DFT results

r2SCAN predicts that RuCuBaO5 (P42/mmc) has an energy of the lowest non-altermagnetic order relative to the lowest altermagnetic order of -20.5 meV per magnetic atom. r2SCAN gives RhSr2Se3F (Pc) a volume per atom of 24 Å^3/atom. r2SCAN+rVV10 predicts that ZrZn2S4 (Pnnm) has a theoretical band gap of 1.2 eV. r2SCAN+rVV10 predicts that SrCaScO3Cl (P4/nmm) has a formation energy from the elements of -3.4 eV/atom. r2SCAN+rVV10 predicts that B-phase vanadium(IV) oxide has a volume per atom of 11 Å^3/atom. In the lab, it shows a volume of 11.42 Å³/atom (diffraction). r2SCAN gives Hg2NaO2 (P-1) a shear modulus μ of 15 GPa and a Young's modulus E of 39 GPa. r2SCAN+rVV10 predicts that Zn3Sb2P4 (I212121) has a crystallographic density Dx of 4.94 g/cm^3, a signed distance to the hull of all other phases (positive above) of 108 meV atom⁻¹ and a cohesive energy per atom of 2.88 eV/atom. r2SCAN gives Ni3Cr3V (Cm) a theoretical band gap of 0.0 eV. r2SCAN+rVV10 predicts that Cr5S8 (C2/m) (remark: the magnetic order is undecided) has a maximum local magnetic moment of 2.59 Bohr magnetons, a spontaneous magnetization of 0.42 T, a modulus of the electron spin polarization P(EF) of 97 % and a min(E_non-FM) − EFM of -7 meV per magnetic atom. r2SCAN+U+rVV10 predicts that MoCrF7 (P21) has a magnetic moment of 0.0 Bohr magnetons per atom. r2SCAN predicts that a (1 1 3)-oriented surface of Al4Co8Fe3Zr (P4/mmm) has a γ_surf of 2.5 J/m2. r2SCAN predicts that TaSiO4 (P3) has a theoretical lowest direct bandgap of 1.39 eV. r2SCAN gives AuCuAgNaS2 (C2/m) a theoretical lowest direct bandgap of 1.43 eV. r2SCAN gives the (0001) surface of Hf2Nb2Mn6GaAl (P-3m1) a γ_surf of 2.3 J/m2. G₀W₀@r2SCAN, before the exciton predicts that strontium tetraborate (P21212) has a theoretical QP gap Eg (G₀W₀, no e–h interaction) of 10.80 eV. r2SCAN predicts that a (0 1 1)-oriented surface of Ga2Ni3As (Pmn21) (ISPIN = 1) has a γ_surf of 1.5 J/m2. r2SCAN+rVV10 predicts that IrAsS3 (P2/m) has a volume per atom of 20 Å^3/atom. r2SCAN+rVV10 gives Al2NbC3 (R-3m) a crystallographic density Dx of 4.30 g/cm^3, a signed distance to the hull of all other phases (positive above) of 245 meV atom⁻¹, a cohesive energy per atom of 6.34 eV/atom and a total density of states (TDOS) at EF of 0.08 per eV per atom. r2SCAN gives Nb2V3Sb4 (C2/m) a volume per atom of 20 Å^3/atom. r2SCAN predicts that RuMg3O5 (P21/m) has a formation energy from the elements of -2.3 eV/atom. r2SCAN predicts that Mo9Ge (P21/c) has a volume per atom of 15 Å^3/atom. r2SCAN+U gives VMg4O5 (C2/m) a magnetic moment of 0.0 Bohr magnetons per atom. r2SCAN+rVV10 gives Ni2H2O (P-3m1) a magnetic moment of 0.0 Bohr magnetons per atom. r2SCAN+U gives CoTeO4 (I41md) a shear modulus μ of 79 GPa and a Young's modulus E of 205 GPa. r2SCAN predicts that CoSn (P4/nmm) has a volume per atom of 19 Å^3/atom. r2SCAN gives DyFeO3 (R3c) (remark: 4f moments left out) a magnetic moment of 0.0 Bohr magnetons per atom. r2SCAN+rVV10 gives Pb2F3 (Pmmn) a crystallographic density Dx of 8.44 g/cm^3, a signed distance to the hull of all other phases (positive above) of 38 meV atom⁻¹, a cohesive energy per atom of 4.07 eV/atom and a total density of states (TDOS) at EF of 0.05 per eV per atom. HSE06 predicts that Cr2Se2S (P-1) has a theoretical lowest direct bandgap of 0.68 eV. r2SCAN0 predicts that LiSrCl3 (Cmcm) has a theoretical lowest direct bandgap of 7.86 eV, a crystallographic density Dx of 2.98 g/cm^3 and a signed distance to the hull of all other phases (positive above) of 20 meV atom⁻¹. r2SCAN predicts that Mn2LaSiC (Cmcm) has a volume per atom of 16 Å^3/atom. HSE06 predicts that Mo2MnO4 (Ima2) has a maximum local magnetic moment of 4.04 Bohr magnetons, a spontaneous magnetization of 0.00 T and a min(E_non-FM) − EFM of -8 meV per magnetic atom. HSE06 gives Mg2Mo3O8 (P63mc) a volume per atom of 11 Å^3/atom. Measurements on it find a volume of 10.93 Å³/atom (293 K, diffraction).